First-principles data

* HgZn3Si21P3 (P-31m): DFT-HSE06 theoretical band gap 0.83 eV
* BiNa2S2 (P-1): r²SCAN+rVV10 volume 25.2 Å³/atom
* Fe3MnBAs2 (P42/m): DFT-r2SCAN mean surface energy of the equilibrium shape 0.83 J/m², share of the equilibrium shape on its main form of face 72 %, flatness of the equilibrium shape 1, elongation of the equilibrium shape 1.74, sphericity of the equilibrium shape 0.83, formation energy of a 5 nm particle -0.068 eV per atom
* CuPt4Pd9Cr8Mg2 (P4/mmm): r²SCANh theoretical band gap 0.00 eV
* BeZnSi2N4 (Pc): DFT-r2SCAN magnetic moment 0.00 μB/atom
* MoW2Se6 (P63/mcm): r²SCAN+rVV10 density 8.25 g/cm³, energy above competing phases 8 meV/atom, cohesive energy 4.99 eV/atom
* ScAsTe (P213): DFT-r2SCAN volume 26.6 Å³/atom
* Hf2Si3Se (Cmcm): DFT-r2SCAN volume 17.2 Å³/atom
* CaAl2S4 (calcium thioaluminate) (P-3m1): DFT-HSE06 theoretical band gap 2.69 eV [experimental value: CaAl2S4 (Fddd): optical gap 4.83 eV (at 13 K, by optical absorption, on a single crystal)]
* NbTl3S4(010) surface (Fdd2): r²SCAN+rVV10 surface energy 0.27 J/m2
* Ir4Pt3PdNi8O32 (Pmm2): DFT-r2SCAN shear modulus 78 GPa, Young's modulus 208 GPa
* NaSiSe2 (P2/c), start: r²SCAN: GW (G₀W₀@r²SCAN) theoretical band gap 3.47 eV
* SnPbCa2Si2O10 (P-1): DFT-r2SCAN formation energy -2.57 eV/atom
* Mg5BaGe3 (Cmcm): DFT-r2SCAN magnetic moment 0.00 μB/atom
* ScTlSiS4 (P21): DFT-r2SCAN magnetic moment 0.00 μB/atom
* Rb2WO4 (rubidium tungstate) (C2/m), (11-1) face: DFT-r2SCAN surface energy 0.25 J/m2
* Li12Na2KCsSi4O16 (I4/m): DFT-r2SCAN magnetic moment 0.00 μB/atom
* Ag2Al2Te3Se (C2): r²SCAN+rVV10 density 5.30 g/cm³, energy above competing phases 15 meV/atom, cohesive energy 3.47 eV/atom
* GdK3Br6 (P21/c): PBEsol, at the ground state's structure estimated depth of Ce³⁺'s 5d level below the conduction band 1.21 eV
* BiGeTe3 (Cmc21): r²SCAN+rVV10 theoretical band gap 0.65 eV
* TlNdS2 (R-3m): r²SCAN+rVV10 (remark: 4f levels left out) theoretical least direct gap 2.51 eV
* Pt3Ta(100) surface (P21/m): DFT-r2SCAN work function 5.18 eV
* Pd15CsB2S2 (C2): DFT-r2SCAN formation energy -0.27 eV/atom
* ordered GeSe0.5S0.5 (R3m): r²SCAN+rVV10 formation energy -0.25 eV/atom